{"formula": "Se3Cl2", "sg": "P2_1/c", "case": "under uniaxial strain of +2.4% in the [100] direction, other dimensions fixed", "xc": "DFT-LDA", "calculated minimum direct band gap [eV]": 1.583}
{"formula": "titanium monocarbide", "sg": "P-6m2", "xc": "revPBE", "electronic DOS in a window of about ±0.2 eV centered on the Fermi energy [states/eV per atom]": 0.205, "Fermi velocity averaged over the Fermi surface [10⁵ m/s]": 2.691}
{"formula": "MgZnSSe", "sg": "R3m", "xc": "HSE06@PBE", "calculated minimum direct band gap [eV]": 2.985}
{"formula": "WTa3Se4Te4", "sg": "P3m1", "case": "+1.5% uniaxial strain along [0001], other dimensions held", "xc": "rVV10", "mean nearest-neighbour distance [angstrom]": 2.708, "shortest Ta–X distance (X in the first shell) [angstrom]": 2.628, "d_max from Ta to its first coordination shell [angstrom]": 2.831}
{"formula": "ZrTi2MoN4", "sg": "R3m", "case": "at a pressure of 1.5 GPa", "xc": "SCAN", "electronic DOS in a window of about ±0.2 eV centered on the Fermi energy [states/eV per atom]": 0.442}
{"formula": "YNi4B", "sg": "P6/mmm", "xc": "GGA-PBE", "largest local spin magnetic moment μ_spin [μB]": 0.000}
{"formula": "germanium-I", "experimental value": "Poisson's ratio 0.28, Knoop hardness 7.65 GPa, longitudinal speed of sound 5.41 km/s, transverse speed of sound 3.26 km/s, Debye temperature 366 K", "xc": "PBEsol+D3(BJ)", "Poisson's ratio (Hill)": 0.217, "empirical-model Hv [GPa]": 7.565, "polycrystalline P-wave velocity [km/s]": 5.053, "transverse acoustic velocity v_T in polycrystalline form [km/s]": 3.036, "θ_D from the mean sound velocity [K]": 355.8}
{"formula": "WMo3N4", "sg": "C2/m", "case": "+3% uniaxial strain along [010]", "xc": "GGA-PBEsol", "electronic DOS in a window of about ±0.2 eV centered on the Fermi energy [states/eV per atom]": 0.452, "E_strain [meV/atom]": 13.64, "σ (uniaxial, tension positive) [GPa]": 14.61}
{"formula": "Cu3Au-type MnPt3", "case": "at a pressure of 6 GPa", "xc": "GGA-PBEsol", "remark": "without LO-TO splitting", "top zone-centre optical mode [cm^-1]": 222}
{"formula": "MnFePtNi9", "sg": "P4mm", "case": "+3.6% shear strain between [110] and [001]", "xc": "PET-OMat-S (machine-learned potential)", "E_strain [meV/atom]": 5.676, "shearing stress (τ) [GPa]": 4.421}
{"formula": "LaH2F", "sg": "P6/mmm", "case": "under uniaxial strain of +1.6% in the [11-20] direction", "xc": "r²SCAN", "calculated band gap [eV]": 2.78}
{"formula": "K2PbSnI6", "sg": "P4/mmm", "xc": "GGA-PBE", "unit-cell parameter a [angstrom]": 6.324, "lattice parameter c [angstrom]": 12.64, "density ρ [g/cm³]": 3.828, "mean nearest-neighbour distance [angstrom]": 3.397}
{"formula": "Re2Se4Cl5", "sg": "P1", "xc": "DFT-LDA", "remark": "doubtful: it includes the strain energy of another functional's geometry", "ΔH_f [eV per atom]": -0.38}
{"formula": "Fe2CoNi", "sg": "P4/mmm", "case": "(001) plane strained biaxially by +2%", "xc": "EAM (force field)", "E_strain [meV/atom]": 2.459, "mean in-plane stress σ_∥ (positive = tensile) [GPa]": 1.808}
{"formula": "NiCoSi", "sg": "Pnma", "xc": "LAK", "remark": "doubtful: the average over energy may be far from the value at the Fermi level itself, and can even change the other way", "electronic DOS in a window of about ±0.4 eV centered on the Fermi energy [states/eV per atom]": 0.658}
{"formula": "Ni2AgSn", "sg": "Fm-3m", "xc": "GGA-PBE", "minimum optical phonon frequency ω_min at the Γ point (imaginary modes negative) [cm^-1]": 135.4}
{"formula": "NaNbS3", "sg": "R3c", "xc": "GGA-PBE", "mean atomic volume [Å3/atom]": 22.0}
{"formula": "tripotassium vanadate", "sg": "I-42m", "experimental value": "volume 17.82 Å³/atom (diffraction)", "xc": "GGA-PBEsol", "mean atomic volume [Å3/atom]": 19.8}
{"formula": "β-germanium(IV) nitride", "sg": "P6_3/m", "case": "-3.6% (0001) biaxial strain, out-of-plane dimension fixed", "xc": "GGA-PBEsol", "E_strain [meV/atom]": 47.88, "mean in-plane stress σ_∥ (positive = tensile) [GPa]": -18.31}
{"formula": "Pb3SSe2", "sg": "I4/mmm", "xc": "GGA-PBEsol", "mean atomic volume [Å3/atom]": 27.5}
{"formula": "ZrVCN", "sg": "P4/mmm", "xc": "GGA-PBEsol", "remark": "doubtful; without LO-TO splitting", "top zone-centre optical mode [cm^-1]": 676}
{"formula": "Cd3Ga2O6", "sg": "R3m", "xc": "GGA-PBEsol", "Voigt–Reuss–Hill shear modulus [GPa]": 17.70, "Hill Young's modulus E_H [GPa]": 50.86, "elastic constant C11 [GPa]": 144.0, "elastic constant C12 [GPa]": 124.9, "elastic constant C13 [GPa]": 109.2, "elastic constant C33 [GPa]": 259.6}
{"formula": "lanthanum platinum bismuthide", "sg": "F-43m", "case": "at the lattice parameters of DyPtBi", "xc": "GGA-PBEsol", "Voigt–Reuss–Hill shear modulus [GPa]": 46.26, "Hill Young's modulus E_H [GPa]": 124.3, "elastic constant C11 [GPa]": 216.1, "elastic constant C12 [GPa]": 91.19, "elastic constant C44 [GPa]": 37.79, "Poisson's ratio (Hill)": 0.344}
{"formula": "Si3Ge5", "sg": "Pmm2", "case": "+1.5% (100) biaxial strain, out-of-plane dimension fixed", "xc": "r²SCAN", "E_strain [meV/atom]": 5.742, "mean in-plane stress σ_∥ (positive = tensile) [GPa]": 3.015}
{"formula": "GeV3C3Sn", "sg": "P3m1", "xc": "DFT-LDA", "electronic DOS in a window of about ±0.2 eV centered on the Fermi energy [states/eV per atom]": 0.705}
{"formula": "In3AlN4", "sg": "P3m1", "xc": "GFN1-xTB (tight binding)", "Voigt–Reuss–Hill shear modulus [GPa]": 30.16, "Hill Young's modulus E_H [GPa]": 80.42, "elastic constant C11 [GPa]": 123.7, "elastic constant C12 [GPa]": 59.09, "elastic constant C13 [GPa]": 55.43, "elastic constant C33 [GPa]": 136.9}
{"formula": "tetragonal germanium oxide", "case": "(110) plane strained biaxially by +0.75%", "xc": "rigid-ion Morse (force field)", "E_strain [meV/atom]": 2.043, "mean in-plane stress σ_∥ (positive = tensile) [GPa]": 4.595}
{"formula": "bismuth scandium oxide", "sg": "R3m", "experimental value": "BiScO3 (C2): volume 13.73 Å³/atom (diffraction)", "xc": "GGA-PBEsol", "mean atomic volume [Å3/atom]": 14.4}
{"formula": "NdRu3Si2", "sg": "P6/mmm", "xc": "GGA-PBEsol", "mean atomic volume [Å3/atom]": 16.1}
{"formula": "Pb3CdS4", "sg": "R-3m", "case": "(0001) plane strained biaxially by +2%", "xc": "GGA-PBE", "m_h* (harmonic average over directions) [mₑ]": 0.329, "E_strain [meV/atom]": 5.061, "mean in-plane stress σ_∥ (positive = tensile) [GPa]": 1.634}
{"formula": "Sr2PbZrO6", "sg": "P4/mmm", "xc": "HSE06@PBE", "calculated band gap [eV]": 1.93}
{"formula": "W3GeSi5", "sg": "Fmm2", "case": "at 4 GPa", "xc": "GGA-PBEsol", "remark": "doubtful", "electronic DOS in a window of about ±0.2 eV centered on the Fermi energy [states/eV per atom]": 0.089}